First-principles data

compound; space group; case; theory; remark; result; measured
Na4TlI5; Immm; substitutional Pb impurity at the Na site (Pb_Na) (site 1 of 2), 1-in-12 replacement; TASK; -; "calculated widest gap near the Fermi level 2.877 eV; calculated gap between filled and empty levels 0.935 eV"; -
Rb2CaCdF6; Fm-3m; neutral He interstitial, 40-atom cell; r²SCAN; -; "calculated widest gap near the Fermi level 5.894 eV; calculated gap between filled and empty levels 5.894 eV"; -
HfSnSSe3; -; nanosheet; r²SCAN; -; "calculated widest gap near the Fermi level 0.934 eV; calculated gap between filled and empty levels 0.934 eV"; -
InAl3PAs3; P3m1; neutral Al on the In site (Al_In), simulation box of 32 atoms; DD-RSH-CAM; -; "calculated widest gap near the Fermi level 2.008 eV; calculated gap between filled and empty levels 2.008 eV"; -
CuAlSTe; Cc; -; HSE; -; "calculated widest gap near the Fermi level 2.487 eV; calculated gap between filled and empty levels 2.487 eV"; -
PtPbBi6I12; R-3; -; r2SCAN50; -; "calculated widest gap near the Fermi level 3.770 eV; calculated gap between filled and empty levels 3.770 eV"; -
Bi3InO6; R-3; As substituting for O (4-fold site), 1 in 24; HSE; -; "calculated widest gap near the Fermi level 1.293 eV; calculated gap between filled and empty levels 1.203 eV; net spin moment of the cell 1 μB; largest spin moment on one atom 0.401 μB"; -
W3MoSe7Te; Pm; -; HSE06+D3(BJ); -; "calculated widest gap near the Fermi level 1.101 eV; calculated gap between filled and empty levels 1.101 eV"; -
Lu4Hf3O12; P-1; P substituting for O (site 6 of 6), 1 in 24; HSE; -; "calculated widest gap near the Fermi level 2.072 eV; calculated gap between filled and empty levels 1.856 eV; net spin moment of the cell 1 μB; largest spin moment on one atom 0.480 μB"; -
Ba2GeSe4; P21/m; substitutional P impurity at the Se site (P_Se) (site 2 of 3), 1-in-16 replacement; r²SCAN; -; "calculated widest gap near the Fermi level 0.990 eV; calculated gap between filled and empty levels 0.990 eV"; -
M-type LuTaO4; C2/c; substitutional Re impurity at the Lu site (Re_Lu), 12.5% Re doping; B1WC; -; "calculated widest gap near the Fermi level 2.251 eV; calculated gap between filled and empty levels 1.554 eV; net spin moment of the cell 2 μB; largest spin moment on one atom 1.747 μB"; -
Sr2SnO4; Cmce; -; B1WC; -; "calculated widest gap near the Fermi level 4.377 eV; calculated gap between filled and empty levels 4.377 eV"; optical gap = 4.6 eV (roughly, at an unstated temperature, by optical absorption)
Hf2ZrTiO8; C2/m; -; r²SCAN; -; "calculated widest gap near the Fermi level 2.992 eV; calculated gap between filled and empty levels 2.992 eV"; -
NaLa2TlTe4; P2/m; -; r²SCAN; -; "calculated widest gap near the Fermi level 1.396 eV; calculated gap between filled and empty levels 1.396 eV"; -
KAuCdS2; P2/c; -; HSE; -; "calculated widest gap near the Fermi level 2.964 eV; calculated gap between filled and empty levels 2.964 eV"; -
Sc3InAl2N6; Pmmm; neutral Sc on the In site (Sc_In), simulation box of 48 atoms; r2SCAN0; -; "calculated widest gap near the Fermi level 2.846 eV; calculated gap between filled and empty levels 2.846 eV"; -
Mg2SnSiAs4; I-4; substitutional In impurity at the Mg site (In_Mg) (site 2 of 2), 1-in-10 replacement; HSE; -; "calculated widest gap near the Fermi level 1.595 eV; calculated gap between filled and empty levels 0.000 eV"; -
InGa2P3; Pm; substitutional As impurity at the P site (As_P) (site 6 of 6), 1-in-12 replacement; B3LYP; -; "calculated widest gap near the Fermi level 2.041 eV; calculated gap between filled and empty levels 2.041 eV"; -
In2Ga4N5As; P3; neutral In self-interstitial (In_i), simulation box of 36 atoms; mBEEF; -; "calculated widest gap near the Fermi level 0.248 eV; calculated gap between filled and empty levels 0.000 eV"; -
K4Cu2PSb; Amm2; Cs substituting for K (site 1 of 2), 1 in 16; HSEsol; -; "calculated widest gap near the Fermi level 1.728 eV; calculated gap between filled and empty levels 1.728 eV"; -
In2S3; I41/amd; substitutional Ge impurity at the In site (Ge_In) (site 1 of 3), 1-in-16 replacement; HSE; -; "calculated widest gap near the Fermi level 1.125 eV; calculated gap between filled and empty levels 0.000 eV"; undoped In2S3 (β, I41/amd): band gap = 2.0 eV
NaLa2NbO6; R3; neutral Na on the La site (Na_La) (site 1 of 2), simulation box of 30 atoms; HSE; -; "calculated widest gap near the Fermi level 2.362 eV; calculated gap between filled and empty levels 2.305 eV; net spin moment of the cell 2 μB; largest spin moment on one atom 0.679 μB"; -
KInO2; R-3m; substitutional Al impurity at the In site (Al_In), 1-in-7 replacement; HSE; -; "calculated widest gap near the Fermi level 3.860 eV; calculated gap between filled and empty levels 3.860 eV"; -
Cd8S5SeTe2; Pmm2; neutral Cd vacancy (V_Cd) (site 1 of 6), simulation box of 32 atoms; HSE; doubtful; calculated widest gap near the Fermi level 0.897 eV; -